Computed values

Cu2Na (P6/mmm, #191)
functional: PBE+D3(BJ)
D(E) averaged from about 0.2 eV below to about 0.2 eV above EF: 0.281 states/eV per atom

B1 InAs
functional: PBEsol
mean atomic volume: 22.6 Å3/atom
lab value: InAs (F-43m): volume = 27.79 Å³/atom (diffraction)

Sn2C (Imma, #74)
functional: PBEsol
D(E) averaged from about 0.2 eV below to about 0.2 eV above EF: 0.402 states/eV per atom

VMoTe4 (P-6m2, #187), +1.5% isotropic strain within the (0001) plane
functional: rev-vdW-DF2
net magnetic moment μ: 0.14 μB per atom

Pb6Se3TeS2 (P2, #3)
functional: PBE
remark: doubtful
hole effective mass (harmonic mean over directions): 0.121 m₀

Zn2Hg2BeO5 (C2/m, #12)
functional: PBE
E_form: -0.93 eV atom⁻¹

Al4Ti8CN3 (P2/m, #10)
functional: LDA
remark: doubtful: the average over energy may be far from the value at the Fermi level itself, and can even change the other way
D(E) averaged from about 0.4 eV below to about 0.4 eV above EF: 0.448 states/eV per atom

zinc-blende SiC, +3% isotropic strain within the (110) plane
functional: r2SCAN
calculated smallest direct gap: 4.581 eV
lab value: unstrained SiC (3C, F-43m): smallest direct gap = 6.0 eV (298 K)